Calculated properties

Task: estimate the MACE-MPA-0 (machine-learned potential) result for NiIrPt (space group Imma) (at p = 4.5 GPa).
Answer: cell volume per atom 14 Å3/atom

Task: estimate the PET-OMAD-S (machine-learned potential) result for In4AlNSb4 (space group R3m).
Answer: cell volume per atom 29 Å3/atom

Q: What does PBEsol give for BaPb (space group P63/mmc)?
A: The cell volume per atom is 44 Å3/atom.

Task: estimate the r²SCAN result for Hf2Nb2WC5 (space group R3m) (R3m configuration, 30% heteroatomic pairs).
Answer: cell volume per atom 11 Å3/atom

In the lab, Mg2GeO4 (Fd-3m) shows a volume of 10.01 Å³/atom (diffraction).
Q: What does MS0 give for Mg2GeO4 (space group I4/mmm)?
A: The cell volume per atom is 10 Å3/atom.

Experiment gives C52H32N6 (P-1) a volume of 10.63 Å³/atom (295 K, diffraction).
Task: estimate the rVV10 result for C52H32N6 (space group P-1).
Answer: cell volume per atom 10 Å3/atom

Task: estimate the HSE06+D3 result for C6H10ClNPbS2 (space group P-1).
Answer: cell volume per atom 12 Å3/atom

Task: estimate the SevenNet-0 (machine-learned potential) result for Wadsley–Roth Nb12WO33 (ε_biax = -1% in the (100) plane).
Answer: cell volume per atom 14 Å3/atom

Q: What does HSE06 give for CoNi5In2 (space group I4/mmm) (remark: doubtful: it relaxed to a cell whose proportions differ from the given one's by over 8%)?
A: The cell volume per atom is 13 Å3/atom.

Task: estimate the r²SCAN result for Pd2AuSn (space group P4/mmm).
Answer: cell volume per atom 17 Å3/atom

Q: What does PBEsol give for TmAgSe2 (space group P-421m)?
A: The cell volume per atom is 23 Å3/atom.

Task: estimate the r²SCAN result for KGaOSe (space group Pmm2).
Answer: cell volume per atom 22 Å3/atom

In the lab, unstrained Mn4N (Pm-3m) shows a volume of 11.57 Å³/atom (diffraction).
Q: What does HSE06 give for Mn4N (space group Pm-3m) (+1.6% uniaxial strain along [111]) (remark: doubtful)?
A: The cell volume per atom is 14 Å3/atom.

Task: estimate the mBEEF result for VMo2Si3C6 (space group P3m1) (+1% uniaxial deformation along [1-100]).
Answer: cell volume per atom 11 Å3/atom

Q: What does HSE06+D3(BJ) give for SnS2 (space group P42/nmc)?
A: The cell volume per atom is 25 Å3/atom.

When unstrained InBi (P4/nmm) is measured, the volume is 29.88 Å³/atom (diffraction).
Q: What does HSE06 give for InBi (space group P-6m2) (+1% uniaxial deformation along [0001]) (remark: doubtful: it relaxed to a cell whose proportions differ from the given one's by over 8%)?
A: The cell volume per atom is 29 Å3/atom.